| formula | space group | functional | volume [Å^3/atom] | experiment |
|---|---|---|---|---|
| ZnSb2O6 | P42/mnm | hybrid DFT (HSE06) | 11.3 | volume = 11.19 Å³/atom (diffraction) |
| D022 TiAl3 | I4/mmm | r²SCAN+D3 | 15.4 | - |